Simulation summary

Task: estimate the PBEsol result for MgLu3O in Pm-3m (+3% biaxial strain in the (111) plane, other dimensions held).
Answer: N(E) within ~0.2 eV of E_F 0.566 states/eV per atom, strain energy 20.90 meV/atom and mean in-plane normal stress in the tension-positive convention 5.235 GPa

Task: estimate the MEAM (force field) result for triiron aluminide in Fm-3m (+1% biaxial strain in the (001) plane).
Answer: cell volume per atom 12.1 Å³ per atom

Q: What does r²SCAN give for WC-type niobium(III) nitride (at 2.5 GPa)?
A: The lattice parameter a is 2.945 angstrom, the c is 2.870 angstrom, the volumetric mass density is 8.235 g/cm3, the ⟨d_NN⟩ is 2.225 angstrom, the d_min(N–first shell) is 2.225 angstrom and the longest center-to-vertex distance in the N coordination polyhedron is 2.225 angstrom.
When NbN (WC type, P-6m2) at ambient pressure is measured, a = 2.95 Å (Nb-rich limit of homogeneity range). When NbN (fcc, Fm-3m) at ambient pressure is measured, the density is 8.47 g/cm³.

Task: estimate the r2SCAN+rVV10 result for 1T-silicon ditelluride (remark: doubtful).
Answer: N(E) within ~0.2 eV of E_F 0.402 states/eV per atom

Q: What does LDA give for NbRu2Al in Fm-3m (-1.6% uniaxial strain along [001])?
A: The cell volume per atom is 14.1 Å³ per atom.
In experiments on unstrained NbRu2Al (Fm-3m), the volume is 14.43 Å³/atom (diffraction).

Task: estimate the rVV10+SOC result for TiNb2Mn3 in P4/mmm (+1% uniaxial strain along [100]).
Answer: computed E_gap 0.00 eV

Q: What does r²SCAN give for D03 Fe3Ga in Fm-3m?
A: The N(E) within ~0.2 eV of E_F is 0.960 states/eV per atom, the mean magnitude of the group velocity on the Fermi surface is 2.465 10⁵ m/s, the spin polarisation in the vicinity of the Fermi level is -10.96 % and the maximum local spin moment is 2.676 μB.
In experiments on it, the ordered moment is 1.7 μB (for Fe).

Task: estimate the r²SCAN result for Cs2PbI4 in C2/m.
Answer: electron band mass 0.57 m0

Q: What does PBEsol give for Cs2CaH2F2 in I4/mmm?
A: The computed E_g^dir is 3.330 eV.

Task: estimate the r²SCAN result for TiNb2Al9 in P-3m1.
Answer: cell volume per atom 15.6 Å³ per atom

Task: estimate the HSE12 result for dimagnesium silicide in Fm-3m (+1.5% shear strain between [001] and [110]).
Answer: computed E_g^dir 2.725 eV
As measured, unstrained Mg2Si (Fm-3m) has a smallest direct gap of 2.17 eV (roughly, at 77 K, by reflectivity).

Task: estimate the LDA result for Cs2PbCl4Br2 in I4/mmm (remark: without LO-TO splitting).
Answer: ω_max(Γ) 246 cm-1

Q: What does SevenNet-l3i5 (machine-learned potential) give for Sc3AlO6 in P-3m1 (remark: without LO-TO splitting)?
A: The ω_max(Γ) is 661 cm-1.

Task: estimate the PBEsol result for CsZnP in P63/mmc.
Answer: E_f -0.41 eV per atom

Q: What does PBEsol give for Sc2InAlN4 in P3m1?
A: The min. optical phonon freq. at Γ (imag. as negative) is 84.73 cm-1, the ε_∞ (isotropic average) is 6.431 and the long-wavelength refractive index n_∞ averaged over polarisation directions is 2.536.

Q: What does PBEsol give for Ga3NO3 in R-3m?
A: The E_f is -1.51 eV per atom.

Q: What does r²SCAN give for ScZn3GaO6 in R3m?
A: The electron band mass is 0.32 m0.

Q: What does SevenNet-0 (machine-learned potential) give for Ba2InPO6 in Fm-3m?
A: The E_f is -2.19 eV per atom.

Task: estimate the rVV10 result for Ti4S5Se3 in Pm.
Answer: average of the 6 shortest interatomic distances from the Ti site 2.496 angstrom

Task: estimate the r²SCAN result for SrCuO6I in P312 (+0.75% uniaxial strain along [1-100]) (remark: doubtful: two programs disagree under PBEsol).
Answer: net spin moment 0.22 μB/atom

Q: What does r2SCAN+D4 give for NICl in P-1?
A: The cell volume per atom is 32.1 Å³ per atom.

Task: estimate the N12 result for BaSrAg2P2 in P-3m1 (remark: without LO-TO splitting).
Answer: ω_max(Γ) 243 cm-1

Q: What does HSE06 give for CsHS3 in P21?
A: The Debye characteristic temperature from elastic data is 135.4 K.

Task: estimate the LDA (VWN) result for W3Fe5 in P4/mmm (at 3 GPa).
Answer: net spin moment 1.11 μB/atom

Q: What does HSEsol give for GeSi6C in R3m (+1.6% uniaxial strain along [1-100])?
A: The cell volume per atom is 17.9 Å³ per atom.

Q: What does MEAM (force field) give for cubic niobium(IV) carbide (+0.75% uniaxial strain along [111])?
A: The cell volume per atom is 11.9 Å³ per atom.
As measured, unstrained NbC (Fm-3m) has a volume of 11.16 Å³/atom (diffraction).

Task: estimate the r²SCAN result for Ba2InO3Br in P4/nmm (+2% biaxial strain in the (001) plane).
Answer: min. optical phonon freq. at Γ (imag. as negative) 37.84 cm-1, ε_∞ (isotropic average) 4.008 and long-wavelength refractive index n_∞ averaged over polarisation directions 2.002

Task: estimate the SOGGA result for Cu5SbTe2 in I4/mmm.
Answer: computed E_gap 0.00 eV

Q: What does r²SCAN give for Hf2CSe in R-3m?
A: The electron-phonon resistivity at 300 K is 39.0 uOhm cm.

Q: What does PBEsol give for La2ScCu in P4mm?
A: The min. optical phonon freq. at Γ (imag. as negative) is 60.91 cm-1.

Task: estimate the HSE06 result for Na2Ga2SSe3 in C2.
Answer: computed E_gap 3.03 eV

Q: What does MACE-MPA-0 (machine-learned potential) give for Ti2Fe in Cmcm?
A: The E_f is -0.26 eV per atom.